Al2 As4 Se1 Sn1 Zn2 (No. 119)
functional: r2SCAN
density: 4.73 g/cm³
energy above competing phases: 72 meV/atom
cohesive energy: 3.19 eV/atom

N1 O1 Sc3(10-10) slab (No. 148)
functional: r2SCAN
surface energy: 1.42 J/m²

Bi3 Te4 (No. 166)
functional: r2SCAN+rVV10
volume: 34.5 Å³ per atom

CaSiAs2 (Pna21)
functional: r2SCAN
electronic permittivity: 9.40
lowest optical vibration at Γ: 46 cm⁻¹
highest vibration at Γ, with the longitudinal shift: 437 cm⁻¹
mean frequency of the polar vibrations: 171 cm⁻¹

S4 Si1 Sr2 (No. 70)
functional: r2SCAN+rVV10
volume: 26.6 Å³ per atom

Al2Ge2O7 (P-1)
functional: r2SCAN
volume: 9.1 Å³ per atom
experiment: Al2Ge2O7 (C2/c): volume 11.39 Å³/atom (diffraction)

Sb2 Sr1 Zn2 (No. 62)
functional: r2SCAN+rVV10
net moment: 0.00 μB per atom

Be2Mn2Al3Rh5Se16 (P2)
functional: r2SCAN
rise of the highest Raman-active line for 1% of linear compression: 27.7 cm⁻¹